First-principles data

Within HSE, hexagonal NbKO2 (P63/mmc) is found to have a theoretical E_gap of 1.84 eV.

Experimentally, GeS2 (amorphous) has an optical gap of 3.2 eV (298 K, approximate). Within DD-RSH-CAM with spin-orbit coupling, monoclinic germanium disulfide (C2/c) is found to have a theoretical E_gap of 3.42 eV.

Within HSE, Ag2MgSnTe4 (I-42m) is found to have a theoretical E_gap of 0.82 eV.

CoAl5Te3O18 (Cmm2) was studied in r²SCAN, where its theoretical E_gap equals 1.77 eV.

rhombohedral YLa2Ca (R-3m) was studied in r²SCAN, where its theoretical E_gap equals 0.00 eV.

orthorhombic Al9Sb7Te3 (Imm2) was studied in r²SCAN+rVV10, where its theoretical E_gap equals 0.00 eV.

Within r²SCAN, Rb3KAu4Zn4 (P-3m1) is found to have a theoretical E_gap of 0.00 eV.

alpha-titanium nitride bromide (Pmmn) was studied in HSE, where its theoretical E_gap equals 1.57 eV.

Within HSE, orthorhombic Be2B2O5 (Ima2) is found to have a theoretical E_gap of 7.18 eV.

rhombohedral MgSb2Te4 (R-3m) was studied in r²SCAN+rVV10, where its theoretical E_gap equals 0.61 eV.

monoclinic SnCaSr2Se2S2 (Cm) was studied in r²SCAN+rVV10, where its theoretical E_gap equals 0.59 eV.

Experimentally, HfSe2 (P-3m1) has a band gap of 1.0 eV (295 K, scanning tunnelling spectroscopy). Within HSE, 1T-HfSe2 (P-3m1) is found to have a theoretical E_gap of 1.16 eV.